Calculated properties

Calculations on Ag2FeI4 (I-42m) with r2SCAN+rVV10 yield a density of 5.22 g/cm³, an energy above competing phases of 40 meV/atom and a cohesive energy of 2.70 eV/atom. With DFT-PBE, we obtain for cubic IrSn (Pm-3m) a density of 14.49 g/cm³, an energy above competing phases of 331 meV/atom, a cohesive energy of 5.12 eV/atom and a states at Fermi level of 1.08 per eV per atom. Calculations on tetragonal FeMo2O4 (I4_1/amd) with a study of an altermagnet's splitting in HSE06 (with r2SCAN+U's k-mesh correction) (remark: from a coarse k-mesh) yield a mean altermagnetic splitting in HSE06 of 0.050 eV. Calculations on Co2VSb (Fm-3m) with DFT (r2SCAN) yield a density of 9.00 g/cm³, a cohesive energy of 4.21 eV/atom and a states at Fermi level of 0.631 per eV per atom. With r2SCAN+rVV10, we obtain for cubic Rb2CuInCl6 (Fm-3m) a formation energy of -1.7 eV per atom. Calculations on tetragonal UMn2Ge2 (I4/mmm) with DFT-PBE yield a volume of 17 Å³ per atom. Experiment gives it a volume of 17.12 Å³/atom (diffraction). Calculations on orthorhombic Cr2Pt5Al (Cmmm) with DFT-PBE yield a formation energy of -0.5 eV per atom. Calculations on orthorhombic Cs2Na(BF4)F2 (Amm2) with TASK yield a calculated excess of the least direct gap over the band gap in TASK of 0.00 eV. Calculations on rhombohedral YMg2Rh5Bi2 (R-3m) with DFT (r2SCAN) yield a density of 10.10 g/cm³, a cohesive energy of 4.40 eV/atom and a states at Fermi level of 0.54 per eV per atom. With hybrid DFT (HSE06), we obtain for Na2CaBiH (P4/mmm) a volume of 23 Å³ per atom. With DFT-PBE, we obtain for B2 W0.5Mo0.5 (Pm-3m) a shear modulus of 134 GPa and a Young's modulus of 347 GPa. With DFT (r2SCAN), we obtain for hexagonal LuScCo6B4 (P6/mmm) a largest atomic moment of 0.55 μB, a magnetisation of 0.05 T, a size of the spin polarisation at Fermi level of 4 % and a lead of parallel spins over the best other order of -8 meV per magnetic atom. Calculations on monoclinic BaPbO2 (Cc) with hybrid DFT (HSE06) yield a calculated least direct gap of 2.89 eV. With DFT-PBE, we obtain for tetragonal KRu2Si2 (I4/mmm) a volume of 21 Å³ per atom. With DFT (r2SCAN), we obtain for orthorhombic La2CdAl3 (Pmma) a formation energy of -0.5 eV per atom. With DFT (r2SCAN), we obtain for cubic CaAuP (F-43m) a density of 6.73 g/cm³, a cohesive energy of 3.66 eV/atom and a states at Fermi level of 0.01 per eV per atom. Calculations on rhombohedral Zr3FeOs5 (R-3m) with DFT-PBE yield a formation energy of -0.4 eV per atom. With r2SCAN+U, we obtain for rhombohedral TiVO3 (R3c) a density of 4.69 g/cm³ and an energy above competing phases of 16 meV/atom. Calculations on rhombohedral NaSrFe2O6 (R3) with DFT (r2SCAN) yield a calculated band gap of 0.5 eV. Calculations on orthorhombic CuAuI2 (Cmme) with r2SCAN+rVV10 yield a formation energy of -0.1 eV per atom. With hybrid DFT (HSE06), we obtain for tetragonal K6AgO2Cl (P4/mmm) a volume of 29 Å³ per atom. With r2SCAN+rVV10, we obtain for orthorhombic potassium chromite (Cmcm) a volume of 16 Å³ per atom. Measurements on KCrO2 (R-3m) find a volume of 11.97 Å³/atom (diffraction). With DFT (r2SCAN), we obtain for rhombohedral RbTa(BO3)2 (R-3c) a bulk modulus of 61 GPa. Calculations on tetragonal NaCuS (P4/nmm) with hybrid DFT (HSE06) yield a calculated least direct gap of 1.69 eV.